Computed values

Zr6FeGa2 (space group No. 189) by PET-OMat-S (machine-learned potential) → volume 19.9 Å³ per atom
Ba2MgH6 (space group Fm-3m) by PET-MAD-S 1.6 (machine-learned potential) → volume 14.7 Å³ per atom
ordered Cd0.2Hg0.8Se0.4Te0.6 (space group No. 119) by AM05 → volume 32.9 Å³ per atom
Ca5MgS6 (space group C2/m) by DFT (PBEsol) → volume 21.6 Å³ per atom
FeCo5Al6 (space group Cmmm) by EAM (force field) → volume 13.1 Å³ per atom
BaLa2Co (space group No. 164) by hybrid DFT (HSE06) → volume 37.5 Å³ per atom
ordered Na0.5Li0.5Ag2Cl3 (space group No. 65) by DFT (r2SCAN) → volume 20.9 Å³ per atom
ZnTa2N4 (space group No. 227) by DFT (LDA) → volume 11.4 Å³ per atom
ZrTi2Ni4Si4 (space group No. 71) by PET-OMat-S (machine-learned potential) → volume 13.4 Å³ per atom
LaAuSi (space group No. 187) by DFT (r2SCAN) → volume 23.4 Å³ per atom
ordered Hf4AuSi0.5Ge0.5C2 (space group No. 44) by PET-OMat-S (machine-learned potential) → volume 16.2 Å³ per atom
Zr2Ti2Al3 (space group Cmmm) by DFT (PBEsol) → volume 17.6 Å³ per atom
OsHCl6 (space group C2/m) by rev-vdW-DF2 → volume 22.5 Å³ per atom
ordered Mg0.25Zn0.75S0.5Te0.25Se0.25 (space group No. 6) by SevenNet-0 (machine-learned potential) → volume 24.0 Å³ per atom
zinc-blende HgSe (space group F-43m) by DFT (LDA) → volume 28.0 Å³ per atom; vs experiment: volume 28.15 Å³/atom (diffraction)
Mo2CoB2 (space group Immm) by DFT (r2SCAN) → volume 10.1 Å³ per atom
FeCuTi4Si4 (space group Cm) by DFT (PBEsol) → volume 13.9 Å³ per atom
B4P3Sb (space group No. 121) by DFT (r2SCAN) → volume 13.0 Å³ per atom
YPt2GaGe (space group No. 129) by DFT (PBEsol) → volume 18.0 Å³ per atom
Ca3SiO (space group No. 221) by BEEF-vdW → volume 21.2 Å³ per atom; vs experiment: Ca3SiO (Pnma): volume 20.98 Å³/atom (diffraction)
Sc5Pd4Al (space group No. 123) by MACE-MPA-0 (machine-learned potential) → volume 18.4 Å³ per atom
Nb2MoS5Se (space group No. 8) by r²SCAN+D3(BJ) → volume 19.2 Å³ per atom
ordered Hf0.25Ti0.75Br2.5I0.5 (space group No. 8) by rVV10 → volume 30.4 Å³ per atom
MgLa2Al (space group No. 123) by DFT (r2SCAN) → volume 29.6 Å³ per atom